First-principles data

Compound  Space group  System  Functional  Remark  Volume per atom [A^3/atom]  experiment
Hf2 Ni1 Si4 Zr1  #6  -  MACE-MPA-0 (machine-learned potential)  -  16  -
fluorite-type CoSi2  Fm-3m  -  SCAN  -  12  volume = 12.87 Å³/atom (diffraction)
GaAlSb2  Cm  -  MACE-MPA-0 (machine-learned potential)  -  30  -
Mg2CdZnO4  P4/mmm  -  DFT-r2SCAN  -  11  -
ordered HgSe0.25Te0.75  #160  -  PET-MAD-S 1.6+D3(BJ) (machine-learned potential)  -  33  -
Bi1 Co2 Cu1 O4  #12  at 15 GPa  DFT (LDA)  -  10  -
Ge1 Hf1 N8 Si4  #6  -  SevenNet-l3i5+D3(BJ) (machine-learned potential)  -  12  -
platinum disulfide  #164  +1% biaxial strain in the (0001) plane  GFN1-xTB (tight binding)  -  16  unstrained PtS2 (P-3m1): volume = 18.26 Å³/atom (diffraction)
Ca3BiTaO7  I4mm  at 2 GPa  vdW-DF-C09  -  15  -
ordered GeTe0.25Se0.75  #160  at 2 GPa  MS2  -  22  -
cubic strontium stannate  -  -1% uniaxial strain along [111]  DFT-PBE  -  14  unstrained SrSnO3 (Pnma): volume = 13.13 Å³/atom (diffraction)
Bi2 Sr2 Zn1  #72  +2.4% uniaxial strain along [001]  SevenNet-l3i5 (machine-learned potential)  -  35  -
Ag2CuSn  Pm  +1.2% uniaxial strain along [010]  PET-MAD-S 1.6 (machine-learned potential)  -  17  -
SrFe2ZrO6  P4/mmm  at 3 GPa  SevenNet-0 (machine-learned potential)  -  11  -
w-aluminum nitride  -  -  PBE+D3  -  10  volume = 10.43 Å³/atom (diffraction)
β-diniobium nitride  -  -  DFT-PBEsol  -  13  -
ordered AlAs0.5Sb0.5  #160  -  PET-OMAD-S (machine-learned potential)  -  26  -
rocksalt lead selenide  #225  -  PW91  -  30  volume = 28.67 Å³/atom (298 K, diffraction)
Mo2 S8 Sn1 W1  #187  -  rev-vdW-DF2  -  19  -
BAlAsSb  Pm  -  DFT-PBEsol  -  21  -
half-Heusler HfNiSi  -  at 4 GPa  PET-OMat-S+D3(BJ) (machine-learned potential)  -  15  -
ordered PbZr0.5Hf0.5O3  #160  -0.8% uniaxial strain along [0001]  DFT (LDA)  -  14  -
Al1 H1 S2  #62  -  DFT-PBEsol  doubtful  16  -
ordered GaP0.5As0.5  #8  -2% biaxial strain in the (100) plane  DFT-PBEsol  -  21  -
Al1 Ga1 In1 Sc1 Se6  #146  -  DFT-PBEsol  -  23  -
Cu1 Rh1  #187  -  PET-OMat-S (machine-learned potential)  -  13  -
petedunnite (CaZnSi2O6)  #15  -  SevenNet-0 (machine-learned potential)  -  12  volume = 11.10 Å³/atom (298 K, diffraction)
ordered In0.75Ga0.25Bi  #8  -  PET-OMAD-S (machine-learned potential)  -  36  -
Ag2 Mn1 O4 Si1  #164  +3% biaxial strain in the (0001) plane  PBE+D3(BJ)  -  13  -
RhCu2Al6  I4/mmm  at 3 GPa  PW91  -  16  -
C1 Cr1 N1 Ti1  #123  -  DFT (LDA)  not the ground state  9  -
Be1 Cd2 S1 Se2  #119  -  DFT-PBE  -  24  -